Computed values

Task: estimate the WC result for Mg4ZnO5 [Immm] (at 2 GPa).
Answer: computed minimum vertical band gap 3.553 eV

Task: estimate the r²SCANh result for LaTe₂ [P2₁/c, No. 14].
Answer: computed minimum vertical band gap 1.030 eV

Task: estimate the vdW-DF2 result for Br₃Mg₃P [Pm, No. 6].
Answer: computed minimum vertical band gap 1.720 eV

Task: estimate the DFT (PBEsol) result for CaInLiS3 [C2/m].
Answer: computed minimum vertical band gap 1.603 eV

Task: estimate the hybrid DFT (HSE06) result for BiInO₄ [Cmcm, No. 63].
Answer: computed minimum vertical band gap 1.662 eV

Task: estimate the hybrid DFT (HSE06) result for GeO [Pmn2₁, No. 31].
Answer: computed minimum vertical band gap 2.498 eV

Task: estimate the GW (G0W0 from r²SCAN) result for MgHg3TeSe3 [Cm].
Answer: computed minimum vertical band gap 0.625 eV

Q: What does hybrid DFT (HSE06) give for InK₂LuO₄ [P2/m, No. 10]?
A: The computed minimum vertical band gap is 4.198 eV.

Q: What does DFT (r2SCAN) give for BaHfSe₃ [R-3c, No. 167]?
A: The computed minimum vertical band gap is 1.127 eV.

Q: What does WC give for Al₄GaInP₆ [P3m1, No. 156]?
A: The computed minimum vertical band gap is 1.376 eV.

Q: What does DFT (r2SCAN) give for Mg₃S₃Se₂Zn₂ [R3m, No. 160]?
A: The computed minimum vertical band gap is 2.631 eV.

Q: What does DFT (LDA) give for SbS2 [C2] (on the lattice of AsS2) (remark: doubtful: it relaxed to a cell whose proportions differ from the given one's by over 8%)?
A: The computed minimum vertical band gap is 0.824 eV.

Q: What does DFT (r2SCAN) give for CdMg₂N₂ [C2/m, No. 12]?
A: The computed minimum vertical band gap is 0.828 eV.

Task: estimate the hybrid DFT (HSE06) result for AlN₂Sc [R-3m, No. 166].
Answer: computed minimum vertical band gap 3.826 eV

Task: estimate the DFT (PBEsol) result for SSe₂Sn₂Zn [P3m1, No. 156] (remark: doubtful: the gap is so narrow that the bands may be crossed or inverted).
Answer: computed minimum vertical band gap 0.643 eV

Task: estimate the r²SCAN0+SOC result for AlLuO₆Y₂ [R-3, No. 148] ((10-10) in-plane biaxial strain of -1%).
Answer: computed minimum vertical band gap 6.952 eV

Q: What does hybrid DFT (HSE06) give for antifluorite Li₂O (+1% strain applied along the [001] axis)?
A: The computed minimum vertical band gap is 6.979 eV.

Q: What does hybrid DFT (HSE06) give for CaP₃ [C2/m, No. 12] (lattice fixed to that of BaP₃)?
A: The computed minimum vertical band gap is 1.672 eV.

Q: What does r²SCAN0 give for Mg2Zn3O5 [I-4m2]?
A: The computed minimum vertical band gap is 4.171 eV.
Experiment gives Zn0.6Mg0.4O (alloy, wurtzite, P63mc) an optical gap of 4.35 eV (film, 298 K, direct-gap plot, excitonic edge, barrier layer, optical transmittance).

Task: estimate the GW (G0W0 from r²SCAN) result for chalcostibite CuS₂Sb (+1% strain applied along the [001] axis).
Answer: computed minimum vertical band gap 1.183 eV
Experimentally, unstrained CuS2Sb (Pnma) has a smallest direct gap of 1.6 eV (300 K, optical absorption).

Q: What does DD-RSH-CAM give for BaS₅Sr₄ [I4/mmm, No. 139] (lattice fixed to that of Sr₄PbS₅)?
A: The computed minimum vertical band gap is 3.963 eV.

Q: What does PBEsol+D3(BJ) give for bromellite (BeO) (+1% strain applied along the [11-20] axis)?
A: The computed minimum vertical band gap is 7.375 eV.
In experiments on unstrained BeO (wurtzite, P63mc), the band gap is 10.6 eV.

Task: estimate the hybrid DFT (HSE06) result for stannite Ag₂S₄SnZn.
Answer: computed minimum vertical band gap 1.381 eV

Q: What does DFT (PBEsol) give for CdTe₅Zn₄ [P3m1, No. 156]?
A: The computed minimum vertical band gap is 0.874 eV.